Computed values

| Formula | Symmetry | System | Method | Remark | Result | lab value |
|---|---|---|---|---|---|---|
| Si3GeSn2 | P3m1 | - | WC | - | formation energy 0.12 eV per atom | - |
| NbSiAs | P4/nmm | lattice fixed to that of NbSiSb | DFT-r2SCAN | without LO-TO splitting | highest zone-center phonon 330 cm⁻¹ | - |
| Cs2SrH4 | I4/mmm | - | sX-LDA | - | computed band gap 3.12 eV | - |
| CuPSe | Pmn21 | - | PBEsol+DMFT | - | largest lasting moment of a d shell in the paramagnet 0.016 μB; largest instantaneous moment of a d shell 0.483 μB; mass enhancement of the quasiparticles 1.007 | - |
| CrMoSi3C5 | R3m | - | DFT-HSE06 | - | computed band gap 0.00 eV | - |
| SrGa2P2 | R-3m | - | PBEsol+D3(BJ) | - | bulk modulus 70 GPa | - |
| lead hafnate (PbHfO3) | R3m | - | DFT-PBEsol | without LO-TO splitting | highest zone-center phonon 579 cm⁻¹ | - |
| Ti2VMo2 | R-3m | - | MACE-MPA-0 (machine-learned potential) | - | volume 15.6 Å³ per atom | - |
| HgF | I4/mmm | at 2 GPa | HSE06+D3 | - | volume 18.1 Å³ per atom | HgF (I4/mmm) at ambient pressure: volume = 18.25 Å³/atom (diffraction) |
| zircon-type ZrSiO4 | - | -1% isotropic strain within the (110) plane | DFT-r2SCAN | - | energy relative to the unstrained cell 2.461 meV/atom; mean in-plane stress, positive in tension -3.401 GPa | - |
| Nb3As | Pm-3n | - | DFT-r2SCAN | - | phonon-limited resistivity at 300 K 61.1 μΩ cm | - |
| RbCuSeTe2 | C2/c | lattice fixed to that of RbAuSeTe2 | DFT-PBEsol | without LO-TO splitting | highest zone-center phonon 215 cm⁻¹ | - |
| hexagonal Pd2Ge | P-62m | +2% isotropic strain within the (0001) plane | DFT-r2SCAN | - | lattice constant a 6.816 Å; lattice constant c 3.379 Å; density 10.46 g/cm³; mean distance to the nearest neighbour 2.554 Å; shortest distance from Ge to its first shell of neighbours 2.505 Å; longest distance from Ge to its first shell of neighbours 2.702 Å | unstrained Pd2Ge (Fe2P type, P-62m): a = 6.712, c = 3.408 Å, density = 10.69 g/cm³ (X-ray density) |
| GdVO4 | I41/a | - | DFT-r2SCAN | - | volume 12.2 Å³ per atom | GdVO4 (I41/amd): volume = 13.86 Å³/atom (293 K, diffraction) |
| Co4PtAl5 | P4/mmm | shear strain of +1.12% between the [110] and [001] directions | WC | - | computed band gap 0.00 eV | - |
| PbSbO2Br | Cmcm | - | DFT-PBEsol | - | mean electronic relative permittivity 6.436; long-wavelength refractive index (mean over directions) 2.537 | - |
| Zr8CN | Fm-3m | - | SevenNet-l3i5 (machine-learned potential) | - | longitudinal speed of sound in a polycrystal 5.173 km/s; transverse speed of sound in a polycrystal 2.437 km/s; elastic Debye temperature 301.7 K | - |
| LiSr2AgO4 | P4/mmm | - | DFT-HSE06 | - | computed smallest direct gap 2.442 eV | - |
| Na2Ga2O2SSe | Pm | -1% biaxial strain in the (001) plane | DFT-r2SCAN | - | lowest optical phonon at the zone centre (negative if imaginary) 76.14 cm⁻¹; mean electronic relative permittivity 3.712; long-wavelength refractive index (mean over directions) 1.927 | - |
| LiAgCl2 | P-4m2 | - | AM05 | without LO-TO splitting | highest zone-center phonon 306 cm⁻¹ | - |
| HgIn4P4S | R3m | - | SevenNet-0+D3(BJ) (machine-learned potential) | - | bulk modulus 60 GPa | - |
| hexagonal InFeO3 | P6_3/mmc | under 6 GPa | DFT-HSE06 | not the ground state | computed band gap 1.92 eV | - |
| SnGeSi6 | Pm | - | PET-MAD-S 1.6 (machine-learned potential) | - | volume 22.1 Å³ per atom | - |
| GaSb3Se4Te2 | R3m | +0.8% isotropic strain within the (0001) plane | r2SCAN+rVV10 | without LO-TO splitting | highest zone-center phonon 201 cm⁻¹ | - |
| CdSn2Te2Se | C2 | - | DFT-HSE06 | doubtful: it includes the strain energy of another functional's geometry | formation energy -0.34 eV per atom | - |
| W5Pb | Cmmm | - | DFT-HSE06 | - | volume 16.7 Å³ per atom | - |
| SrNi2Si2 | I4/mmm | -1.2% isotropic strain within the (001) plane | DFT-HSE06 | without LO-TO splitting | highest zone-center phonon 361 cm⁻¹ | - |
| Al3B2As5 | Imm2 | - | DFT-PBEsol | - | formation energy -0.13 eV per atom | - |
| α-cristobalite silica | P4_12_12 | +1% isotropic strain within the (110) plane | DFT-HSE06 | - | computed band gap 7.35 eV | unstrained SiO2 (amorphous, fused silica): band gap = 9.0 eV (298 K) |
| TaNb7Mo4 | I4/mmm | - | SevenNet-l3i5 (machine-learned potential) | - | transverse speed of sound in a polycrystal 1.468 km/s; elastic Debye temperature 192.0 K | - |
| LuZnGa2 | P4/mmm | - | DFT-r2SCAN | - | density 8.954 g/cm³; mean distance to the nearest neighbour 2.913 Å; lattice constant a 4.151 Å; lattice constant c 4.088 Å; mean distance from the Lu site to its 12 nearest neighbours 2.920 Å | - |
| TiW2 | Cmme | - | LAK | - | density of states within about 0.2 eV of the Fermi level 1.006 states/eV per atom | - |